When a two-dimensional (2D) nanosheet of WAsBr (biaxial strain ε_∥ = +1%) is calculated with rev-vdW-DF2 (remark: doubtful), the ionisation energy is 5.81 eV.
When Ni₆CoMn (P4/mmm, tetragonal) (-1.5% [001] uniaxial strain) is calculated with PBE, the magnetic moment is 1.13 μB/atom.
When Al3AgSn (Cm) is calculated with PBE, the lowest optical-branch frequency at the BZ center (negative for an imaginary mode) is 17.29 1/cm.
We ran rVV10 on ordered W₀.₅Mo₀.₅Te₂ (P2₁/m, monoclinic) and found that its shortest Te–X distance (X in the first shell) is 2.743 Å and its maximum distance from Te to its first-shell neighbors is 2.883 Å.
We ran PBEsol on CaSrNF (R3m) and found that its calculated energy band gap is 1.80 eV.
When Zn₂AgCd (Fm-3m, cubic) is calculated with PBEsol, the cell volume per atom is 16.0 A^3/atom.
When RhCo4Ni2 (R3m) (-1.5% biaxial strain in the (0001) plane) is calculated with PBE, the lattice constant a is 2.510 Å, the unit-cell parameter c is 43.51 Å, the D_calc is 9.570 g/cm³, the mean nearest-neighbour (NN) spacing is 2.485 Å, the shortest Rh–X distance (X in the first shell) is 2.510 Å and the maximum distance from Rh to its first-shell neighbors is 2.636 Å.
We ran PBEsol on Ga₂Cu₃ScO₆ (C2/m, monoclinic) and found that its K_0 is 158 GPa.
We ran PBEsol on ordered Hf₀.₅Ti₀.₅IrSi₂ (Pm, monoclinic) ((001) plane strained biaxially by +2%, remaining dimensions unchanged) and found that its calculated energy band gap is 0.00 eV.
We ran BLYP on SnFe₃ (P6₃/mmc, hexagonal) (AFM, alternating (0001) planes) and found that its DOS within ~0.2 eV of E_F is 1.002 states/eV per atom, its highest spin magnetic moment among all atomic sites is 2.234 Bohr magnetons and its energy relative to the ferromagnetically initialized state is 182.8 meV per Fe atom. In the lab, SnFe3 (P63/mmc) shows an ordered moment of 2.27 μB (single crystal, for Fe, 2 K, SQUID saturation magnetisation per Fe).
When Te2SiO6 (P21/c) is calculated with MACE-MPA-0 (machine-learned potential) (remark: without LO-TO splitting), the maximum zone-center phonon frequency (no LO-TO splitting) is 739 1/cm.
We ran PBEsol on CoTi (Pm-3m, cubic) and found that its lattice constant a is 2.942 Å, its D_calc is 6.965 g/cm³ and its mean nearest-neighbour (NN) spacing is 2.548 Å. Measurements on CoTi (Pm-3m) find a = 2.986 Å (CsCl type).
When NbW₂TiO₈ (P2/m, monoclinic) ((010) plane strained biaxially by +3%) is calculated with r2SCAN, the DOS within ~0.4 eV of E_F is 0.453 states/eV per atom.
We ran r2SCAN on ilmenite NbLiO₃ (remark: doubtful: it includes the strain energy of another functional's geometry) and found that its heat of formation is -2.82 eV/atom. As measured, NbLiO3 (rhombohedral, R3c) has a formation enthalpy of -1342 kJ/mol (powder, 298 K, oxide melt solution calorimetry with thermochemical cycle).
When CoZnO2 (Cm) is calculated with PET-OMat-S (machine-learned potential), the K_0 is 127 GPa.
When ordered AgAl₀.₅In₀.₅Te₂ (I-4, tetragonal) ((001) plane strained biaxially by +1.6%) is calculated with HSE06@PBE, the calculated direct band gap is 1.340 eV.
When a sheet of Sb2SeTe2 (-1.5% biaxial strain in its plane) is calculated with PBE+D3, the calculated energy band gap is 0.89 eV.
We ran PBE0@PBE on Ta₂O₅ (Cmmm, orthorhombic) (-1.5% [010] uniaxial strain) and found that its calculated energy band gap is 4.58 eV. When unstrained Ta2O5 (phase not stated) is measured, the band gap is 3.9 eV.
When ordered Co₂Hf₀.₅Zr₀.₅Si₂ (Cmmm, orthorhombic) is calculated with PW91, the DOS within ~0.2 eV of E_F is 0.497 states/eV per atom.
We ran r2SCAN on Ti₃SiO₈ (C2/m, monoclinic) (remark: doubtful) and found that its electron effective mass m* is 0.96 m_e.
We ran PBEsol on Zn2InGa3O8 (R-3m) and found that its heat of formation is -1.78 eV/atom.
We ran PBEsol on O3-NaRhO2 (R-3m) (+1.5% biaxial strain in the (0001) plane) and found that its relative change in the (0001) interplanar spacing is -1.321 %.
We ran r2SCAN on NiCo₃RuSi₁₀ (Cm, monoclinic) and found that its lattice constant a is 12.62 Å, its length of lattice vector b is 3.767 Å, its unit-cell parameter c is 9.359 Å, its D_calc is 5.244 g/cm³, its mean nearest-neighbour (NN) spacing is 2.304 Å and its angle between the a and c axes of the conventional cell is 118.5 °.
We ran PBE+D3(BJ) on rock-salt AlAs (remark: without LO-TO splitting) and found that its maximum zone-center phonon frequency (no LO-TO splitting) is 202 1/cm. Experiment gives AlAs (zinc blende, F-43m) a highest zone-centre phonon of 363 cm⁻¹ (Raman).